Simulation summary

Formula, Symmetry, Functional, Result, experimental value
Al2InGaAs2Sb2, Pmm2, PET-MAD-S 1.6 (machine-learned potential), polycrystalline shear modulus in the Voigt-Reuss-Hill approximation 29.58 GPa; Young's modulus (Voigt–Reuss–Hill average) 75.32 GPa; maximum phonon frequency at Γ (simulation cell) 334.7 cm-1; alloy formation enthalpy from the Pmm2 parent compounds In3GaAs2Sb2 and Al3GaAs2Sb2 6.321 meV atom⁻¹; Poisson's ratio (Hill) 0.273; empirically estimated Vickers hardness 4.466 GPa, -
Ca2Si3B, R32, PET-MAD-S 1.6 (machine-learned potential), polycrystalline shear modulus in the Voigt-Reuss-Hill approximation 37.62 GPa; Young's modulus (Voigt–Reuss–Hill average) 96.95 GPa; C11 139.2 GPa; C12 51.03 GPa; C13 37.22 GPa; C33 158.7 GPa, -
NbTa2Sr3O9, P-3m1, MACE-MPA-0 (machine-learned potential), polycrystalline shear modulus in the Voigt-Reuss-Hill approximation 74.07 GPa; Young's modulus (Voigt–Reuss–Hill average) 195.0 GPa; maximum phonon frequency at Γ (simulation cell) 675.4 cm-1; alloy formation enthalpy from the Pm-3m parent compounds SrTaO3 and SrNbO3 -8.678 meV atom⁻¹; Poisson's ratio (Hill) 0.316; polycrystalline longitudinal sound velocity 6.239 km s⁻¹, -
SnMg4GeSi2N8, P1, MACE-MPA-0 (machine-learned potential), polycrystalline shear modulus in the Voigt-Reuss-Hill approximation 80.97 GPa; Young's modulus (Voigt–Reuss–Hill average) 205.1 GPa; maximum phonon frequency at Γ (simulation cell) 776.2 cm-1; alloy formation enthalpy from the Pc parent compounds Mg2GeSiN4 and Mg2SnSiN4 8.668 meV atom⁻¹, -
Nb2TaCN2, Imm2, PET-MAD-S 1.6 (machine-learned potential), polycrystalline shear modulus in the Voigt-Reuss-Hill approximation 126.2 GPa; Young's modulus (Voigt–Reuss–Hill average) 329.6 GPa, -
ZrHfCN, P3m1, PET-MAD-S 1.6 (machine-learned potential), polycrystalline shear modulus in the Voigt-Reuss-Hill approximation 141.4 GPa; Young's modulus (Voigt–Reuss–Hill average) 349.8 GPa; C11 440.3 GPa; C12 114.2 GPa; C13 96.80 GPa; C33 501.0 GPa, -
Cd2GeSiO6, R3, MACE-MPA-0 (machine-learned potential), polycrystalline shear modulus in the Voigt-Reuss-Hill approximation 54.63 GPa; Young's modulus (Voigt–Reuss–Hill average) 146.4 GPa; C11 304.7 GPa; C12 131.1 GPa; C13 73.40 GPa; C33 231.8 GPa, -
BiSb3SeTe5, Cm, PET-OMat-S (machine-learned potential), polycrystalline shear modulus in the Voigt-Reuss-Hill approximation 7.18 GPa; Young's modulus (Voigt–Reuss–Hill average) 17.41 GPa, -
GaAl2In3As3Sb3, P31m, PET-OMat-S (machine-learned potential), polycrystalline shear modulus in the Voigt-Reuss-Hill approximation 21.75 GPa; Young's modulus (Voigt–Reuss–Hill average) 56.09 GPa; maximum phonon frequency at Γ (simulation cell) 279.5 cm-1; alloy formation enthalpy from the P3m1 parent compounds InGaAsSb and InAlAsSb 0.616 meV atom⁻¹, -
NaRbS3, Cmc2_1, MACE-MPA-0+D3(BJ) (machine-learned potential), polycrystalline shear modulus in the Voigt-Reuss-Hill approximation 9.12 GPa; Young's modulus (Voigt–Reuss–Hill average) 23.93 GPa; maximum phonon frequency at Γ (simulation cell) 455.6 cm-1; Poisson's ratio (Hill) 0.313; polycrystalline longitudinal sound velocity 3.640 km s⁻¹; aggregate shear-wave velocity V_S 1.901 km s⁻¹, -
Y4Sb2S3, P-6m2, SevenNet-l3i5 (machine-learned potential), polycrystalline shear modulus in the Voigt-Reuss-Hill approximation 16.28 GPa; Young's modulus (Voigt–Reuss–Hill average) 44.53 GPa; C11 69.32 GPa; C12 56.91 GPa; C13 38.19 GPa; C33 99.86 GPa, -
InGa3Al2P6, P3m1, PET-OMat-S (machine-learned potential), polycrystalline shear modulus in the Voigt-Reuss-Hill approximation 43.33 GPa; Young's modulus (Voigt–Reuss–Hill average) 108.7 GPa; C11 134.9 GPa; C12 49.01 GPa; C13 34.07 GPa; C33 160.6 GPa, -
GaIn2AsP2, Cc, PET-OMAD-S (machine-learned potential), polycrystalline shear modulus in the Voigt-Reuss-Hill approximation 31.62 GPa; Young's modulus (Voigt–Reuss–Hill average) 81.58 GPa; maximum phonon frequency at Γ (simulation cell) 347.9 cm-1; alloy formation enthalpy from the Cmc21 parent compounds Ga3AsP2 and In3AsP2 2.684 meV atom⁻¹; Poisson's ratio (Hill) 0.290; empirically estimated Vickers hardness 4.775 GPa, -
AlIn4Sb4As, P1, PET-OMat-S (machine-learned potential), polycrystalline shear modulus in the Voigt-Reuss-Hill approximation 21.23 GPa; Young's modulus (Voigt–Reuss–Hill average) 54.31 GPa; maximum phonon frequency at Γ (simulation cell) 302.8 cm-1; alloy formation enthalpy from the I-4 parent compounds In4AlSb5 and In4AlAs5 4.410 meV atom⁻¹, -
rock salt europium monoxide, -, PBE, polycrystalline shear modulus in the Voigt-Reuss-Hill approximation 63.38 GPa; Young's modulus (Voigt–Reuss–Hill average) 156.1 GPa; C11 198.2 GPa; C12 46.24 GPa; C44 56.15 GPa; maximum spin magnetic moment on a single atom 6.579 μ_B, "C11 = 190 GPa (ultrasonic velocity), C12 = 42.5 GPa (78 K), C44 = 54.2 GPa (78 K), ordered moment = 6.9 μB (rock salt, for Eu)"
B2 FeCo, Pm-3m, PET-OMat-S (machine-learned potential), polycrystalline shear modulus in the Voigt-Reuss-Hill approximation 78.63 GPa; Young's modulus (Voigt–Reuss–Hill average) 205.7 GPa; C11 232.4 GPa; C12 151.6 GPa; C44 122.5 GPa, -